DFT results

rock-salt SrTe (Fm-3m) by SCAN -> bulk modulus 37 GPa [expt.: bulk modulus = 40 GPa]
erbium orthovanadate (I41/amd, No. 141) by revPBE+D3 -> bulk modulus 138 GPa [expt.: bulk modulus = 134 GPa (single crystal, single-crystal XRD in helium)]
calcium hexaboride (Pm-3m, No. 221) by PBE -> bulk modulus 150 GPa [expt.: bulk modulus = 170 GPa (powder, synchrotron XRD in a diamond anvil cell at room temperature)]
α-Sn (Fd-3m) by BEEF-vdW -> bulk modulus 33 GPa [expt.: bulk modulus = 42.6 GPa (α (diamond cubic))]
filled skutterudite LaRu4Sb12 by B3LYP -> bulk modulus 93 GPa [expt.: bulk modulus = 98 GPa (filled skutterudite)]
zinc-blende indium antimonide (F-43m, No. 216) by revPBE -> bulk modulus 34 GPa [expt.: bulk modulus = 47 GPa (zincblende)]
spinel zinc gallate by BEEF-vdW -> bulk modulus 161 GPa [expt.: bulk modulus = 233 GPa (spinel)]
pyrochlore yttrium dititanate (Fd-3m, No. 227) by LAK -> bulk modulus 199 GPa [expt.: bulk modulus = 170.7 GPa (single crystal, resonant ultrasound spectroscopy)]
α-quartz-type gallium arsenate by PBE+D3, Reuss's bound, as under hydrostatic pressure -> bulk modulus 36 GPa
strontianite (SrCO3) (Pnma) by RPBE, Reuss's bound, as under hydrostatic pressure -> bulk modulus 47 GPa [expt.: bulk modulus = 62 GPa (powder, high-pressure X-ray diffraction)]
Ca2N (R-3m) by PBE -> bulk modulus 34 GPa [expt.: bulk modulus = 45 GPa (synchrotron powder XRD in a diamond-anvil cell at room temperature)]
hcp ruthenium (P63/mmc, No. 194) by revPBE+D3 -> bulk modulus 344 GPa [expt.: bulk modulus = 320 GPa]
fluorite ceria by r2SCAN -> bulk modulus 190 GPa [expt.: bulk modulus = 220 GPa (fluorite)]
zircon-type lutetium phosphate by LDA -> bulk modulus 176 GPa [expt.: bulk modulus = 169.3 GPa (Hill average of elastic constants measured by Brillouin scattering)]
Be3Mn4Si3O12S (P-43n, No. 218) by vdW-DF2 -> bulk modulus 108 GPa [expt.: bulk modulus = 111 GPa (helvite, single crystal, single-crystal compression)]
zinc-blende cadmium selenide by SCAN -> bulk modulus 53 GPa [expt.: CdSe (P63mc): bulk modulus = 53.2 GPa (ultrasonics)]
Bi2MnTe4 (R-3m) by r²SCAN+D4 -> bulk modulus 30 GPa
orthorhombic calcium stannate by optB86b-vdW -> bulk modulus 152 GPa [expt.: bulk modulus = 163 GPa (GdFeO3-type perovskite, isothermal, from high-pressure compression)]
Ni3Sn4 (C2/m, No. 12) by OFR2 -> bulk modulus 116 GPa
rhombohedral antimony telluride by optB88-vdW -> bulk modulus 27 GPa [expt.: bulk modulus = 36.1 GPa (alpha, rhombohedral, powder, equation of state from earlier experiments)]
pyrochlore ytterbium titanate by RPBE -> bulk modulus 158 GPa [expt.: bulk modulus = 219 GPa (high-pressure X-ray diffraction)]
α-gadolinium by BLYP -> bulk modulus 33 GPa [expt.: bulk modulus = 37.6 GPa (298 K)]
triclinic copper tungstate by HSE06+D3, Reuss's bound, as under hydrostatic pressure -> bulk modulus 103 GPa [expt.: bulk modulus = 139 GPa]
dimorphite (tetraarsenic trisulfide) by r²SCAN+rVV10 -> bulk modulus 11 GPa [expt.: bulk modulus = 17 GPa (β, 298 K, isothermal)]
CsCl-type LaAg (Pm-3m, No. 221) by HSE06 -> bulk modulus 52 GPa [expt.: bulk modulus = 48.9 GPa (270 K, from measured elastic constants)]
CeNiC2 (Amm2, No. 38) by vdW-DF-cx -> bulk modulus 167 GPa
Li2B4O7 (I41cd) by r²SCAN0 -> bulk modulus 43 GPa
cubic nickel chromite by PBE -> bulk modulus 179 GPa [expt.: NiCr2O4 (I41/amd): bulk modulus = 183 GPa (powder, 300 K, synchrotron XRD in helium-loaded diamond-anvil cell)]
MgCu2-type GdAl2 by rev-vdW-DF2 -> bulk modulus 78 GPa [expt.: bulk modulus = 78 GPa]
inyoite (CaB3O3(OH)5·4H2O) by r²SCAN+D3 -> bulk modulus 33 GPa
zircon-type terbium phosphate by HSE06+D3 -> bulk modulus 160 GPa
Ta4AlC3 (P63/mmc, No. 194) by MS2 -> bulk modulus 255 GPa [expt.: bulk modulus = 260 GPa]